| Compound | Space group | System | lab value | Theory | Result |
|---|---|---|---|---|---|
| willemite-type zinc orthogermanate | - | - | - | rVV10 | formation energy -1.65 eV per atom |
| zinc-blende aluminum monophosphide | - | - | - | PBEsol | elastic constant C33 128 GPa; elastic constant C44 59.4 GPa; elastic constant C66 59.4 GPa |
| Bi2 Cl8 Hg3 S2 | C2/m | geometry: r2SCAN-rVV10 | band gap 3.26 eV (optical measurement) | LC-ωPBE | theoretical band gap 8.96 eV |
| cubic ceric oxide | - | - | a = 5.41 Å (fluorite, X-ray diffraction) | optB86b-vdW | lattice constant a 5.439 Å |
| chalcopyrite copper aluminium disulphide | - | - | band gap 3.5 eV (chalcopyrite, 298 K) | optB88-vdW | theoretical band gap 1.73 eV |
| ThOS (thorium oxide sulfide) | P4/nmm | - | band gap 2.22 eV (single crystal, single-crystal optical absorption) | PBE0 | theoretical band gap 2.69 eV |
| lacunar spinel GaNb4S8 | - | - | - | PBEsol | formation energy -1.09 eV per atom |
| 1T-zirconium disulphide | P-3m1 | - | static permittivity 34.5 (CdI2 type, in the basal plane, 298 K, infrared reflectance) | r2SCAN+D3 | static dielectric constant 30.0 |
| LiH | Fm-3m | - | static permittivity 12.9 | LDA | static dielectric constant 14.4 |
| K4 Si23 | Pm-3n | - | volume 20.24 Å³/atom (diffraction) | MS2 | volume 19.9 Å³ per atom |
| MgCu2-type ZrV2 | - | - | - | B3LYP | spin moment of V 1.72 μB |
| monoclinic copper germanium sulphide | - | - | formation enthalpy -213.7 kJ/mol, or -0.3691 eV/atom (298 K, EMF with Cu4RbCl3I2 solid electrolyte) | PBE | formation energy -0.33 eV per atom |
| H3PO4 (orthophosphoric acid) | P21/c | - | - | rVV10 | theoretical least direct gap 5.56 eV |
| BaMn2As2 (barium manganese arsenide) | I4/mmm | - | a = 4.169, c = 13.473 Å (tetragonal ThCr2Si2-type, single crystal, 293 K, single-crystal x-ray diffraction) | r2SCAN+D4 | lattice constant a 4.145 Å; lattice constant c 13.423 Å |
| α-anhydrous sodium tetraborate | - | - | volume 11.34 Å³/atom (298 K, diffraction) | vdW-DF2 | volume 11.7 Å³ per atom |
| Pb2O3 | P21/c | - | formation enthalpy -491.7 kJ/mol (298 K) | r2SCAN | formation energy -1.07 eV per atom |